1. FeHfSi in Pnma: DFT (r2SCAN) volume 14.9 Å³/atom
2. Te$_3$SeO$_8$ in P$\bar{1}$: r2SCAN+D4 volume 14.7 Å³/atom; vs measured: volume = 14.64 Å³/atom (diffraction)
3. Al15RuW8O48 in P312: hybrid DFT (HSE06) volume 9.3 Å³/atom
4. Zr$_{32}$N$_{31}$ in Pm$\bar{3}$m, ISPIN = 1: DFT (r2SCAN) volume 12.2 Å³/atom
5. Ga$_4$HgSb$_4$Te in Cm: r2SCAN+rVV10 volume 29.6 Å³/atom
6. Cu2GeSe4 in I-42m: DFT (r2SCAN) volume 22.6 Å³/atom
7. Hf$_3$As$_2$ in Pnma: DFT (r2SCAN) volume 19.3 Å³/atom
8. Cu$_3$PSe$_2$S$_2$ in Pmn2$_1$: r2SCANh volume 18.7 Å³/atom
9. InCa$_2$N in Cmcm: DFT (r2SCAN) volume 22.0 Å³/atom; vs measured: volume = 22.16 Å³/atom (diffraction)
10. Al$_{16}$Cu$_{15}$NaSe$_{24}$S$_8$ in P1: B3LYP volume 22.2 Å³/atom
11. trigonal lutetium trihydride: hybrid DFT (HSE06) volume 8.7 Å³/atom
12. Sn$_2$Au$_3$Ca in Pnma: DFT (r2SCAN) volume 24.1 Å³/atom
13. Y$_2$CS in R$\bar{3}$m: DFT (r2SCAN) volume 19.1 Å³/atom
14. Hf$_6$ScN in C2/c: r2SCAN+rVV10 volume 19.9 Å³/atom
15. NbTi$_4$N$_4$ in I4/m: DFT (r2SCAN) volume 10.7 Å³/atom
16. stannite-type MnCu$_2$GeTe$_4$: r2SCAN+rVV10 volume 27.4 Å³/atom
17. Ca2Zn5Si in Amm2: DFT (r2SCAN) volume 19.5 Å³/atom
18. Ru$_{16}$CuBa$_7$O$_{48}$ in Cm: DFT (r2SCAN) volume 14.9 Å³/atom
19. Hf$_2$PSe$_2$ in R$\bar{3}$m: r2SCAN+rVV10 volume 21.9 Å³/atom
20. HfZr$_7$Mo$_4$O$_{48}$P$_8$ in P1: hybrid DFT (HSE06) volume 15.8 Å³/atom
21. GaPt in P2$_1$3: DFT (r2SCAN) volume 14.9 Å³/atom
22. Pt$_4$Ba$_2$Ge$_5$ in Cmcm: DFT (r2SCAN) volume 21.6 Å³/atom
23. Hf$_{16}$Sc$_7$SrN$_{16}$ in Fmmm: DFT (r2SCAN) volume 14.4 Å³/atom
24. pyroxene ZnCaGe$_2$O$_6$: HSEsol volume 11.7 Å³/atom; vs measured: volume = 12.01 Å³/atom (298 K, diffraction)
25. Na7LiSr8Mn8H48 in Cm: DFT (r2SCAN) volume 11.2 Å³/atom
26. eitelite Na$_2$MgC$_2$O$_6$: r2SCAN+rVV10 volume 10.2 Å³/atom; vs measured: volume = 10.52 Å³/atom (diffraction)
27. InCu$_5$La in Pnnm: DFT (r2SCAN) volume 16.1 Å³/atom
28. Sn$_4$In$_7$Cd$_4$CrAs$_{16}$ in I$\bar{4}$: r2SCANh volume 27.8 Å³/atom
29. In$_2$Sc$_4$O$_9$ in P$\bar{3}$c1: DFT (r2SCAN) volume 12.0 Å³/atom
30. RuBiO$_4$ in P2$_1$/c: DFT (r2SCAN) volume 12.6 Å³/atom
31. HgRb$_4$P$_2$ in R$\bar{3}$m: DFT (r2SCAN) volume 40.2 Å³/atom
32. CaSr$_5$O$_6$ in C2/m: DFT (r2SCAN) volume 16.6 Å³/atom